Simulation summary

SevenNet-l3i5 (machine-learned potential) predicts that Nb₂CN (Pmm2) ((100)-plane biaxial strain: -1%) has a lowest zone-centre optic mode frequency (negative when imaginary) of 147.2 cm-1. PET-OMat-S (machine-learned potential) predicts that BiCuRb₄Br₃ (P6̄m2) has a lowest zone-centre optic mode frequency (negative when imaginary) of -61.82 cm-1. PET-OMAD-S (machine-learned potential) predicts that ordered Sc₀.₅Al₀.₅N (R3̄m) has a lowest zone-centre optic mode frequency (negative when imaginary) of 211.9 cm-1. PET-OMat-S (machine-learned potential) gives TiRuBi₂O₆ (R3̄) a lowest zone-centre optic mode frequency (negative when imaginary) of -61.47 cm-1. PET-OMAD-S+D3(BJ) (machine-learned potential) gives ordered Cd₀.₅Zn₀.₅Se (R3m) ((0001)-plane biaxial strain: -1%) a lowest zone-centre optic mode frequency (negative when imaginary) of 37.83 cm-1. DFT-PBE gives AlSc₂N₃ (P3̄m1) (external pressure of 3 GPa) a lowest zone-centre optic mode frequency (negative when imaginary) of 182.3 cm-1. PET-OMAD-S (machine-learned potential) gives Rb2PtCl4 (P4/mmm) (on the lattice of Cs2PtCl4) a lowest zone-centre optic mode frequency (negative when imaginary) of 43.12 cm-1. DFT-PBEsol predicts that Cs2PdC2 (P-3m1) has a lowest zone-centre optic mode frequency (negative when imaginary) of 26.21 cm-1, a mean high-frequency relative permittivity of 5.388 and a directionally averaged long-wavelength refractive index of 2.321. DFT-PBE predicts that damiaoite (In₂Pt) has a lowest zone-centre optic mode frequency (negative when imaginary) of 128.5 cm-1. DFT (LDA) gives Al2PAs (P3m1) (+3% uniaxial strain along [0001]) a lowest zone-centre optic mode frequency (negative when imaginary) of 50.77 cm-1 and a mean high-frequency relative permittivity of 8.969. DFT-PBE predicts that CaCl2 (Fm-3m) has a lowest zone-centre optic mode frequency (negative when imaginary) of 140.8 cm-1. DFT-PBEsol predicts that hexagonal close-packed Zn ((112̄0)-plane biaxial strain: +2.25%) has a lowest zone-centre optic mode frequency (negative when imaginary) of 65.79 cm-1. DFT (LDA) gives anti-K2NiF4-type Ca₄P₂O a lowest zone-centre optic mode frequency (negative when imaginary) of 107.1 cm-1. MACE-MPA-0 (machine-learned potential) predicts that half-Heusler AgMgSb ((001)-plane biaxial strain: +2.4%) has a lowest zone-centre optic mode frequency (negative when imaginary) of 100.0 cm-1. Stillinger-Weber (force field) gives HgZn3S3Se (P3m1) a lowest zone-centre optic mode frequency (negative when imaginary) of 51.45 cm-1. PET-MAD-S 1.6 (machine-learned potential) gives InBN₂ (P4̄m2) (under uniaxial strain of +0.5% in the [110] direction) a lowest zone-centre optic mode frequency (negative when imaginary) of 243.0 cm-1. PET-OMat-S+D3(BJ) (machine-learned potential) gives ordered InTe₀.₂₅Se₀.₅S₀.₂₅ (P3m1) a lowest zone-centre optic mode frequency (negative when imaginary) of 12.92 cm-1. PET-OMat-S (machine-learned potential) predicts that Ni₄N (P4̄3m) has a lowest zone-centre optic mode frequency (negative when imaginary) of 105.7 cm-1. DFT-PBE gives TaSiGe₂ (P4̄m2) a lowest zone-centre optic mode frequency (negative when imaginary) of 22.31 cm-1. PET-OMat-S (machine-learned potential) gives V₅HfN₆ (P6̄m2) a lowest zone-centre optic mode frequency (negative when imaginary) of 73.25 cm-1. DFT-PBEsol predicts that CoPtSi₂ (P4/mmm) has a lowest zone-centre optic mode frequency (negative when imaginary) of 43.96 cm-1. MACE-MPA-0 (machine-learned potential) predicts that NiCo₈Mo₂Ta (Pmm2) has a lowest zone-centre optic mode frequency (negative when imaginary) of 95.84 cm-1. SevenNet-l3i5 (machine-learned potential) predicts that BiAuF₄ (Cmmm) (remark: doubtful: it relaxed to a cell whose proportions differ from the given one's by over 8%) has a lowest zone-centre optic mode frequency (negative when imaginary) of -119.5 cm-1. DFT (r2SCAN) predicts that AuCu3-type YSn3 (Pm-3m) (-3.6% uniaxial strain along [111], other dimensions held) has a lowest zone-centre optic mode frequency (negative when imaginary) of 69.57 cm-1. DFT-PBE predicts that cubic RuSrO₃ has a lowest zone-centre optic mode frequency (negative when imaginary) of 101.9 cm-1. MACE-MPA-0 (machine-learned potential) gives Na5CoSO2 (P4/mmm) (-1.5% biaxial strain in the (001) plane) a lowest zone-centre optic mode frequency (negative when imaginary) of 78.71 cm-1. PET-OMat-S (machine-learned potential) predicts that AlCuRbN₂ (P4̄m2) has a lowest zone-centre optic mode frequency (negative when imaginary) of 44.90 cm-1. PET-OMat-S (machine-learned potential) predicts that VLiNCl (P6̄m2) has a lowest zone-centre optic mode frequency (negative when imaginary) of -167.2 cm-1. MACE-MPA-0 (machine-learned potential) predicts that Co₃Ta₃Ge₂Si (P6̄) has a lowest zone-centre optic mode frequency (negative when imaginary) of 71.47 cm-1. In the lab, GeO2 (P42/mnm) shows an electronic permittivity of 4.1 (in the basal plane) and a refractive index of 2.016 (crystalline, 6-coordinated Ge, at 589 nm, mean over crystal directions if anisotropic). DFT-PBEsol gives rutile GeO₂ a lowest zone-centre optic mode frequency (negative when imaginary) of 150.7 cm-1, a mean high-frequency relative permittivity of 4.403 and a directionally averaged long-wavelength refractive index of 2.098. PET-OMAD-S (machine-learned potential) gives W4Ti (I4/m) a lowest zone-centre optic mode frequency (negative when imaginary) of 145.9 cm-1. MACE-MPA-0 (machine-learned potential) gives AlRuCe₂O₆ (P4/mmm) a lowest zone-centre optic mode frequency (negative when imaginary) of -223.6 cm-1.